Simulation summary

1. orthorhombic AgLiMn<sub>2</sub>O<sub>4</sub> (Pmm2), lattice parameters set to NaLiMn<sub>2</sub>O<sub>4</sub> values: GGA-PBE (remark: doubtful) electronic density of states near the Fermi level (within about 0.2 eV) 0.097 states/eV per atom, electron spin polarization in an energy window around E<sub>F</sub> 89.09 %
2. trigonal ordered In<sub>0.5</sub>Ga<sub>0.5</sub>N (P3m1): GGA-PBE cell parameter a 3.398 Å, c lattice constant 11.12 Å, volumetric mass density 6.345 g/cm^3, mean nearest-neighbor separation 2.034 Å
3. tetragonal ordered InSb<sub>0.5</sub>As<sub>0.5</sub> (P-4m2), +3% axial strain in the [001] direction: GGA-PBE (remark: without LO-TO splitting) highest-frequency Γ mode without LO–TO splitting 191 cm⁻¹
4. WMo2ReSe8, two-dimensional crystal: GFN1-xTB (tight binding) electronic density of states near the Fermi level (within about 0.2 eV) 0.364 states/eV per atom
5. monoclinic Al<sub>2</sub>B<sub>3</sub>N<sub>4</sub>P (Cm): HSE06@PBE calculated band-gap energy 1.0 eV
6. GeBi<sub>2</sub>Te<sub>4</sub>, two-dimensional crystal: GGA-PBEsol electron affinity χ 4.2 eV
7. α-Sn (Fd-3m): SevenNet-0 (machine-learned potential) atomic volume 37 Å^3/atom [expt.: volume = 34.19 Å³/atom (diffraction)]
8. cubic TiCo (Pm-3m): r²SCAN (remark: not the ground state) atomic volume 13 Å^3/atom
9. hexagonal Ba<sub>2</sub>CuS<sub>3</sub> (P-6): GGA-PBEsol E<sub>form</sub> -1.1 eV atom⁻¹
10. tetragonal ordered Ge<sub>0.25</sub>Si<sub>0.75</sub>O<sub>2</sub> (P-4m2): revPBE+D3 (remark: doubtful: it includes the strain energy of another functional's geometry) E<sub>form</sub> -2.1 eV atom⁻¹
11. trigonal Ti<sub>8</sub>Mo<sub>4</sub>CN<sub>3</sub> (P-3m1): GGA-PBEsol atomic volume 13 Å^3/atom
12. CuSnO2 (P4mm), +3% uniaxial strain along [100]: PBE+D3(BJ) (remark: doubtful) total energy per atom referenced to zero strain 4.788 meV per atom
13. CdZn3Se2Te2 (Pm), +2.4% biaxial strain in the (001) plane, other dimensions held: HSE06@PBE calculated smallest direct gap 1.308 eV
14. cubic NiPd (Pm-3m), under an applied pressure of 1.5 GPa: r²SCAN calculated band-gap energy 0.0 eV
15. tetragonal Al<sub>4</sub>As<sub>3</sub>PO<sub>16</sub> (I-4), +3% axial strain in the [001] direction: GGA-PBE cell parameter a 7.192 Å, c lattice constant 15.66 Å, volumetric mass density 2.541 g/cm^3, mean nearest-neighbor separation 1.680 Å, minimum distance from Al to its nearest neighbors 1.757 Å, first-shell Al bond distance (max.) 1.767 Å
16. trigonal VSn<sub>2</sub>S<sub>6</sub> (P-3m1), under an applied pressure of 2 GPa: rev-vdW-DF2 magnetic moment 0.1 Bohr magnetons per atom
17. NbSe2, sheet: MS2 work function Φ 5.0 eV
18. hexagonal HfWN<sub>2</sub> (P-6m2), +2.25% shear, axes [0001] and [11-20]: GGA-PBEsol electronic density of states near the Fermi level (within about 0.2 eV) 0.164 states/eV per atom, average band velocity magnitude at E<sub>F</sub> 2.615 10⁵ m/s
19. Mn6InGaC2 (P4/mmm): revPBE magnetic moment 1.0 Bohr magnetons per atom
20. orthorhombic ordered PdGe<sub>0.5</sub>Si<sub>0.5</sub> (Pmc2<sub>1</sub>), (001) in-plane biaxial strain of -3%: PET-OMAD-S (machine-learned potential) atomic volume 15 Å^3/atom
21. trigonal HfMoN<sub>2</sub> (P-3m1), under an applied pressure of 7.5 GPa: AM05 atomic volume 10 Å^3/atom
22. tetragonal BaAl<sub>2</sub>TiO<sub>6</sub> (P4/mmm): r²SCAN calculated smallest direct gap 1.050 eV
23. tetragonal CaTiO<sub>3</sub> (P4mm): MACE-MPA-0 (machine-learned potential) E<sub>form</sub> -3.3 eV atom⁻¹ [expt.: CaTiO3 (Pnma): formation enthalpy = -3.442 eV/atom (298 K, Kubaschewski's thermochemical tables)]
24. WO3 (Pm-3m): GW (G0W0 from PBE) calculated smallest direct gap 2.288 eV [expt.: WO3 (P21/c): smallest direct gap = 3.5 eV (direct optical gap, photoelectrochemical)]